r2SCAN predicts that trigonal Ti3Ge2N2 [P-3m1] has a shear modulus G of 96 GPa and a Young's modulus (Y) of 244 GPa.
r2SCAN gives tetragonal Ba4SiTe2 [I-42d] a shear modulus G of 16 GPa and a Young's modulus (Y) of 41 GPa.
r2SCAN+rVV10 predicts that Pd7PtIn2Al2 [Pm] has a shear modulus G of 50 GPa and a Young's modulus (Y) of 137 GPa.
When BaO (Fm-3m) is measured, the shear modulus is 36 GPa (298 K). r2SCAN+rVV10 predicts that NiAs-type BaO [P63/mmc] has a shear modulus G of 31 GPa and a Young's modulus (Y) of 82 GPa.
r2SCAN+rVV10 gives rhombohedral LiCuF6 [R-3] a shear modulus G of 21 GPa and a Young's modulus (Y) of 54 GPa.
r2SCAN+U gives orthorhombic Mg7NiMo16O32 [Cmm2] a shear modulus G of 36 GPa and a Young's modulus (Y) of 99 GPa.
r2SCAN+U gives Tm2V2O7 pyrochlore a shear modulus G of 105 GPa and a Young's modulus (Y) of 272 GPa.
As measured, Ge2Se3 (amorphous) has a shear modulus of 8.86 GPa (glass, listed for glass transition range). r2SCAN+rVV10 gives rhombohedral Ge2Se3 [R-3m] a shear modulus G of 13 GPa and a Young's modulus (Y) of 35 GPa.
r2SCAN predicts that rhombohedral Ba2SnB6O12 [R-3] has a shear modulus G of 21 GPa and a Young's modulus (Y) of 54 GPa.
r2SCAN predicts that Zr4V4Ge3Si [Cmcm] has a shear modulus G of 85 GPa and a Young's modulus (Y) of 210 GPa.
r2SCAN predicts that cubic MnFeCo2 [Fm-3m] has a shear modulus G of 123 GPa and a Young's modulus (Y) of 306 GPa.
PBEsol predicts that orthorhombic MgB2C2 [P2221] has a shear modulus G of 104 GPa and a Young's modulus (Y) of 257 GPa.
r2SCAN predicts that monoclinic Ba6Ca2Bi3AsSe2 [C2] has a shear modulus G of 15 GPa and a Young's modulus (Y) of 37 GPa.
PBEsol gives tetragonal BaSr4Be2TiN6 [P4/nmm] a shear modulus G of 29 GPa and a Young's modulus (Y) of 78 GPa.
As measured, Mo5Si3 (I4/mcm) has a shear modulus of 126 GPa (single crystal, average of single-crystal elastic constants) and a Young's modulus of 323 GPa (single crystal, average of single-crystal elastic constants). r2SCAN predicts that tetragonal Mo5Si3 has a shear modulus G of 132 GPa and a Young's modulus (Y) of 337 GPa.
r2SCAN predicts that CoTeSe [P213] has a shear modulus G of 51 GPa and a Young's modulus (Y) of 124 GPa.
r2SCAN gives trigonal ZrSi2O6 [P-31m] a shear modulus G of 151 GPa and a Young's modulus (Y) of 381 GPa.
r2SCAN+rVV10 gives cubic NaSrBi6 [Fm-3m] a shear modulus G of 11 GPa and a Young's modulus (Y) of 32 GPa.
r2SCAN gives monoclinic NbNi4IrCuTe2 [C2/m] a shear modulus G of 54 GPa and a Young's modulus (Y) of 140 GPa.
r2SCAN predicts that tetragonal BaMn3Co8Si3P2 [P4/mmm] has a shear modulus G of 85 GPa and a Young's modulus (Y) of 211 GPa.
r2SCAN predicts that monoclinic ReGe2 [C2/m] has a shear modulus G of 104 GPa and a Young's modulus (Y) of 260 GPa.
r2SCAN gives tetragonal LuW2Mo [P4/nmm] a shear modulus G of 73 GPa and a Young's modulus (Y) of 188 GPa.
As measured, FeCr2O4 (chromite, spinel, Fd-3m) has a shear modulus of 104.9 GPa (single crystal, 298 K). r2SCAN+U gives CaTi2O4-type FeCr2O4 a shear modulus G of 91 GPa and a Young's modulus (Y) of 239 GPa.
r2SCAN+rVV10 predicts that tetragonal GaGe2Sb [I-42d] has a shear modulus G of 40 GPa and a Young's modulus (Y) of 98 GPa.
r2SCAN gives hexagonal KZr2O2N [P63/mmc] a shear modulus G of 81 GPa and a Young's modulus (Y) of 202 GPa.
r2SCAN predicts that hexagonal Sc2AsS [P63/mmc] has a shear modulus G of 63 GPa and a Young's modulus (Y) of 155 GPa.
r2SCAN gives triclinic Ba4PbMo5O10F20 [P1] a shear modulus G of 22 GPa and a Young's modulus (Y) of 54 GPa.
r2SCAN predicts that tetragonal Mn4Pd9In3 [I4/mmm] has a shear modulus G of 50 GPa and a Young's modulus (Y) of 134 GPa.
r2SCAN gives RbSr2GdSn12O16 [P3] a shear modulus G of 19 GPa and a Young's modulus (Y) of 48 GPa.
LDA gives hexagonal MoTe [P63/m] a shear modulus G of 8 GPa and a Young's modulus (Y) of 20 GPa.
r2SCAN predicts that monoclinic VReSi4 [C2/m] has a shear modulus G of 194 GPa and a Young's modulus (Y) of 452 GPa.
r2SCAN predicts that hexagonal CrVN2 [P-6m2] has a shear modulus G of 232 GPa and a Young's modulus (Y) of 546 GPa.